{"formula": "PbSnZnTe3", "sg": "Imm2", "xc": "PET-OMat-S (machine-learned potential)", "average volume per atom [Å^3/atom]": 31.0}
{"formula": "PtPd15", "sg": "P-6m2, #187", "xc": "EAM (force field)", "polycrystalline shear modulus in the Voigt-Reuss-Hill approximation [GPa]": 51.98, "polycrystalline Young's modulus (Hill) [GPa]": 143.1, "single-crystal elastic constant C11 [GPa]": 281.6, "single-crystal elastic constant C12 [GPa]": 170.6, "single-crystal elastic constant C13 [GPa]": 132.6, "single-crystal elastic constant C33 [GPa]": 299.9}
{"formula": "ordered Sc0.6In0.4N", "sg": "Immm, #71", "case": "biaxially strained by -1.5% in the (100) plane", "xc": "DFT-PBEsol", "lowest zone-centre optic mode frequency (negative when imaginary) [cm^-1]": 113.5}
{"formula": "Ba4Ta2O9", "sg": "P63/m, #176", "case": "uniaxial [1-100] strain of -2.4%", "xc": "DFT-PBEsol", "remark": "without LO-TO splitting", "highest phonon wavenumber at q = 0 (without LO–TO splitting) [cm^-1]": 795}
{"formula": "CrRh3", "sg": "Pm-3m, #221", "case": "tetrahedral spin order", "xc": "DFT-HSE06", "magnetic moment per atom [μB/atom]": 0.00}
{"formula": "ordered Hg0.6Zn0.4S", "sg": "I-4m2, #119", "xc": "r²SCAN+rVV10", "theoretical electronic band gap [eV]": 0.58}
{"formula": "Nb2CSe2", "sg": "R-3m, #166", "case": "input structure in space group C2/m", "xc": "r²SCAN+D3(BJ)", "density [g cm⁻³]": 6.842, "mean nearest-neighbour distance [Å]": 2.391, "cell parameter a [Å]": 3.321, "lattice parameter c [Å]": 27.11, "shortest Nb nearest-neighbor distance [Å]": 2.241}
{"formula": "scheelite-type CaMoO4", "sg": "I41/a", "case": "+2.25% shear strain between [110] and [001]", "xc": "WC", "remark": "doubtful", "harmonic mean of the directional hole effective masses [mₑ]": 2.078}
{"formula": "MnPtTe", "sg": "R3m, #160", "case": "uniaxial [1-100] strain of -1%", "xc": "PET-OMat-S (machine-learned potential)", "average volume per atom [Å^3/atom]": 21.3}
{"formula": "C5H8N4O4", "sg": "Cc, #9", "case": "P = 6 GPa", "xc": "r²SCAN+D3(BJ)", "average volume per atom [Å^3/atom]": 7.6, "measured": "C5H8N4O4 (Cc) at ambient pressure: volume = 9.56 Å³/atom (293 K, diffraction)"}
{"formula": "Ba4Li8SnBiAs6", "sg": "I-42m", "xc": "PET-OMat-S (machine-learned potential)", "ΔH_f [eV per atom]": -0.80}
{"formula": "MnPd", "sg": "P4/mmm", "case": "at 12 GPa", "xc": "DFT-r2SCAN", "remark": "not the ground state; doubtful: it relaxed to a cell whose proportions differ from the given one's by over 8%", "density of states within about 0.2 eV of the Fermi energy [states/eV per atom]": 0.344, "⟨v_F⟩ [10⁵ m/s]": 7.442, "electron spin polarization in an energy window around E_F [%]": -20.88, "highest spin magnetic moment among all atomic sites [μB]": 4.087, "measured": "MnPd (CuAuI type, P4/mmm) at ambient pressure: ordered moment = 4.4 μB (for Mn, 298 K, neutron diffraction)"}